DFT results

Compound  Space group  System  Functional  Remark  Calculated E_g [eV]  expt.
Ag5Cu  Cm  (010) surface, 4.2 Å film  HSE  -  0.00  -
BN  F-43m, #216  -  HSE  -  5.82  band gap = 6.4 eV (cubic)
AgZn4  C2/m  (100) surface, 11.8 Å film  HSEsol  -  0.00  -
SrSnH6  R-3, #148  -  HSE  -  1.99  -
InAl3P2As2  Cm  (010) surface, 10.0 Å film  HSE  -  1.62  -
CoAl6Ge2(10-10) slab  P-62m, #189  thickness t = 11.5 Å  HISS  -  0.00  -
Cs2GeBr5I  I4mm  -  r²SCAN  -  0.75  -
Y2Cu4Al3Ga  Amm2, #38  -  r²SCAN  -  0.00  -
Cu2GeS2Te  Imm2  -  r²SCAN+rVV10  -  0.33  -
HfRhGe  P-62m  (10-10) surface, 11.3 Å film  r²SCAN+SOC  -  0.00  -
Cs2BiF6(111) slab  Fm-3m, #225  thickness t = 16.1 Å  HSEsol  -  0.00  -
RuPt5(110) slab  P4/mmm, #123  thickness t = 3.9 Å  HSE  -  0.00  -
Hf6GaP2  P-62m  (10-10) surface, 12.3 Å film  HSE  -  0.00  -
Pb2CdS3(001) slab  Cmcm, #63  thickness t = 5.8 Å  HSE12  -  2.44  -
Sb2OS2(110) slab  Cmc21, #36  thickness t = 3.7 Å  GGA-PBEsol  -  1.56  -
RhBr3  C2/m, #12  2D sheet, 4L  HSE06+D3  -  2.69  -
Ca2SnS4(100) slab  Pbam, #55  thickness t = 7.0 Å  HSE  -  2.00  bulk Ca2SnS4 (orthorhombic): band gap = 2.32 eV
fergusonite LuNbO4(110) slab  -  thickness t = 4.7 Å  HSE  -  5.59  -
HfIr8  I4/mmm, #139  -  HSE  -  0.00  -
SnPbSe2  Pmc21, #26  -  HSE  -  1.02  -
Mg2ZnS2Se(100) slab  Cmc21, #36  thickness t = 11.9 Å  TM  -  2.98  -
CsO3Br  R3m  (11-20) surface, 6.4 Å film  PBEsol+D3  -  4.78  -
Mg5In6Ga  Immm  (001) surface, 6.7 Å film  N12  -  0.00  -
PdAu2Sn2Sb2(110) slab  C2/m, #12  thickness t = 11.8 Å  r²SCAN  -  0.00  -
columbite-type SnO2(110) slab  -  thickness t = 3.7 Å  r²SCAN  -  2.28  SnO2 (Pbcn): band gap = 3.74 eV (film, optical transmission)
InGaTe2  P3m1  sheet, 1 layer  HSEsol  -  1.99  -
Mg2SeTe(11-20) slab  R-3m, #166  thickness t = 10.0 Å  MS2  -  0.85  -
Sr3YZn4  P4/mmm  -  vdW-DF-C09  -  0.00  -
Ba3Zn2NiO6  C2, #5  -  r²SCAN+rVV10  -  1.29  -
SbVS4  C2/m, #12  2D sheet, 2L  HSE06+D3(BJ)  doubtful  0.26  -
Bi4SeTe5  P2/m  -  B3LYP  -  1.11  -
InGa4Bi  P6/mmm  -  PBEsol+D3  -  0.00  -